Simulation summary

AuBiOSe (P4/nmm, no. 129) by rVV10 -> softest optical mode frequency at q = 0 (negative if unstable) -82.31 cm^-1
La3Tl3S3TeSe2 (Cm, no. 8) by DFT-PBEsol (remark: without LO-TO splitting) -> highest phonon wavenumber at q = 0 (without LO–TO splitting) 224 cm^-1
Pd4Ge (P2/m, no. 10) by PBEsol+DMFT -> theoretical VBM–CBM gap 0.00 eV
wurtzite BAs (P63mc, no. 186), P = 12 GPa by hybrid DFT (HSE06) -> theoretical smallest direct gap 3.423 eV [measured: BAs (F-43m) at ambient pressure: smallest direct gap 4.12 eV (298 K, ellipsometry)]
MgTiF6 (Fm-3m, no. 225) by DFT-PBEsol (remark: doubtful) -> effective mass of electrons 5.79 mₑ
SrPb2F6 (Immm, no. 71) by DFT (r2SCAN) -> ΔHf -3.12 eV per atom
La3LuO6 (P3m1, no. 156) by optPBE-vdW -> ΔHf -3.66 eV per atom
LiTiNO (Pmmn) by hybrid DFT (HSE06) -> a 2.953 Å, unit cell dimension b 4.042 Å, c 6.040 Å, mass density 3.907 g/cm^3, average nearest-neighbor distance 2.007 Å
InGa3P2Sb2 (P3m1, no. 156), lattice fixed to that of InAl3P2Sb2 by hybrid DFT (HSE06) -> average DOS within approximately ±0.2 eV of the Fermi level 0.019 states/eV per atom
corundum-type Ti2O3 (R-3c) by r²SCAN+rVV10 -> volume 10.2 A^3/atom [measured: volume 10.53 Å³/atom (diffraction)]
LiYPtSi (F-43m, no. 216) by rSCAN -> theoretical smallest direct gap 1.564 eV
Rh2ZnIn (P4/mmm, no. 123), +2% biaxial strain parallel to (110) by SCAN -> theoretical VBM–CBM gap 0.00 eV
2H delafossite CuAlO2, -3.6% biaxial strain parallel to (11-20) by DFT-PBEsol -> static relative permittivity 9.5 [measured: unstrained CuAlO2 (R-3m): static permittivity 9.3 (single crystal, in the basal plane, infrared reflectance and fringe fit)]
RaIn2Br6 (R3, no. 146) by MS1 -> effective mass of electrons 1.18 mₑ
SrAgNiZn (R3m, no. 160), lattice fixed to that of SrIrNiZn by DFT (r2SCAN) -> average DOS within approximately ±0.2 eV of the Fermi level 0.429 states/eV per atom, mean Fermi velocity ⟨vF⟩ 5.120 10⁵ m/s, direction-averaged Drude plasma frequency 4.147 eV, intraband plasma energy for polarisation parallel to the basal plane 4.854 eV, unscreened plasma frequency along c 2.115 eV, direction-averaged resistivity scaling figure of merit (ρ0λ) 18.16 10⁻¹⁶ Ω m²
PdAl2Se4 (P-42m) by PET-OMAD-S (machine-learned potential) -> GH 12.82 GPa, polycrystalline Young's modulus (Hill) 34.79 GPa, C11 54.48 GPa, C12 42.67 GPa, C13 31.28 GPa, C33 49.98 GPa
ordered Mg0.25Cd0.25Zn0.5 (I4/mmm, no. 139) by DFT (LDA) (remark: doubtful) -> mean Fermi velocity ⟨vF⟩ 11.66 10⁵ m/s
Zn3SeTe2 (I-4m2, no. 119) by DFT (LDA) -> elastic Debye temperature θD 234.2 K
YInS2 (R-3m, no. 166) by hybrid DFT (HSE06) -> theoretical VBM–CBM gap 1.54 eV
Sc3Te2Se (P-3m1, no. 164) by vdW-DF3-opt2 -> softest optical mode frequency at q = 0 (negative if unstable) 97.63 cm^-1
CdHgZn2Se4 (P-42m) by PET-OMat-S+D3(BJ) (machine-learned potential) -> volume 25.7 A^3/atom
Au5Si (P-62m, no. 189) by DFT-PBEsol -> ΔHf 0.05 eV per atom
ScAl2F9 (P-3m1, no. 164) by DFT-PBEsol -> ΔHf -3.69 eV per atom
CaTlSeCl (R3m, no. 160) by DFT (LDA) -> ΔHf -1.62 eV per atom